When SrMn2F6 (P-31m) is calculated with DFT-HSE06, the atomic volume is 15.4 Å³ per atom. We ran DFT-r2SCAN on B4 Pb1 Ta3 Ti1 (Immm) and found that its atomic volume is 13.2 Å³ per atom. We ran r2SCANh on C5 Ca2 Mg1 Mn2 N10 (C2/m) and found that its atomic volume is 12.4 Å³ per atom. When SrCe2O4 (Fd-3m) is calculated with DFT-r2SCAN, the atomic volume is 18.9 Å³ per atom. As measured, HfGeO4 (I41/a) has a volume of 10.34 Å³/atom (diffraction). When scheelite hafnium germanate is calculated with r2SCAN+rVV10, the atomic volume is 10.3 Å³ per atom. When Cu1 Si1 Sr1 (P6$_{3}$/mmc) is calculated with DFT-r2SCAN, the atomic volume is 22.6 Å³ per atom. When Sb1 Se3 Yb1 (P2$_{1}$/c) is calculated with r2SCAN+D4, the atomic volume is 24.5 Å³ per atom. We ran DFT-r2SCAN on K1 Nb1 O6 Te1 (P4$_{1}$) and found that its atomic volume is 15.2 Å³ per atom. Experimentally, Sr2BN2F (Pnma) has a volume of 16.40 Å³/atom (diffraction). We ran DFT-r2SCAN on Sr2BN2F (Pnma) and found that its atomic volume is 16.6 Å³ per atom. We ran r2SCAN+U on V2Si4O13 (C2) and found that its atomic volume is 15.5 Å³ per atom. When Fe1 Mn2 N3 (P$\bar{3}$m1) is calculated with DFT-r2SCAN, the atomic volume is 10.6 Å³ per atom. When TcIrAl3 (I4mm) is calculated with revTPSS, the atomic volume is 13.8 Å³ per atom. When Al3 Cr1 Mo1 Si1 (C2) is calculated with DFT-r2SCAN, the atomic volume is 14.4 Å³ per atom. We ran DFT-r2SCAN on Cu2 Mo1 Pd1 Te4 (P$\bar{4}$2m) and found that its atomic volume is 26.2 Å³ per atom. When CsRbCu2TiSnO6 (P21/m) is calculated with r2SCAN+rVV10, the atomic volume is 18.1 Å³ per atom. We ran DFT-PBEsol on Cd1 Cs2 Pt1 (P$\bar{3}$m1) and found that its atomic volume is 39.6 Å³ per atom. When K1 Nb8 P4 Se8 (P$\bar{6}$m2) is calculated with r2SCAN+rVV10, the atomic volume is 22.6 Å³ per atom. In experiments on ZrSiSe (P4/nmm), the volume is 18.30 Å³/atom (diffraction). When ZrSiSe (zirconium silicon selenide) (Pnma) is calculated with r2SCAN+rVV10, the atomic volume is 18.8 Å³ per atom. We ran DFT-r2SCAN on Ta2 Te1 (P4/nmm) and found that its atomic volume is 22.2 Å³ per atom. When spinel zinc indate is calculated with DFT-r2SCAN, the atomic volume is 12.7 Å³ per atom. We ran r2SCAN+rVV10 on NaYTe2 (R-3m) and found that its atomic volume is 31.1 Å³ per atom. We ran r2SCAN+D4 on Mo4S35 (P-1) and found that its atomic volume is 22.0 Å³ per atom. When Al4 C4 Th1 (I4/m) is calculated with DFT-r2SCAN, the atomic volume is 12.5 Å³ per atom. We ran r2SCAN+rVV10 on Pt1 Te5 Y4 (C2/m) and found that its atomic volume is 32.9 Å³ per atom.